Simulation summary

tetragonal Al₃BaGa₄ (P4/mmm) / AM05 / cell volume per atom 21.1 Å^3/atom
Sr3Sc2Li2O5Se2 (I4/mmm) / MACE-MPA-0 (machine-learned potential) / cell volume per atom 16.8 Å^3/atom
cubic C₆Li₂N₆RuZn (Fm3̄m) / PBEsol / E_f 0.13 eV/atom
Mg2EuAs2 (P-3m1), -1.5% biaxial strain in the (0001) plane / PBEsol+SOC / net spin moment 1.39 μ_B/atom
CsCl-type RuV / PBEsol / cell volume per atom 13.1 Å^3/atom [measured: volume = 13.37 Å³/atom (diffraction)]
monoclinic S₂SbSc (C2/c) / WC (remark: doubtful: it includes the strain energy of another functional's geometry) / E_f -1.21 eV/atom
tetragonal AsGa₃Sb₂ (I4̄m2) / HISS / calculated VBM–CBM gap 0.94 eV
orthorhombic ordered Sr₀.₅Ca₀.₅Cu (Amm2) / PET-OMat-S (machine-learned potential) / lowest Γ-point phonon frequency excluding acoustic modes (imaginary reported as negative) 100.0 cm⁻¹
tetragonal BGa₃P₄ (P4̄m2), +1.5% biaxial strain in the (001) plane / GW (G0W0@HSE06) / calculated smallest valence-to-conduction band gap at the same k-point 1.669 eV
tetragonal LaRu₂Sn₂Y (P4mm) / PBEsol+DMFT / largest persistent d-electron local moment in the paramagnet 0.059 μ_B / largest instantaneous d-shell magnetic moment 1.473 μ_B / quasiparticle mass renormalization 1.068
hexagonal CaCo₃GeSn (P6̄m2) / r2SCAN (remark: without LO-TO splitting) / top zone-centre optical mode 309 cm⁻¹
orthorhombic Cu₃Hf₃MoTi₃W₂ (Imm2) / HSE06 / E_f 0.06 eV/atom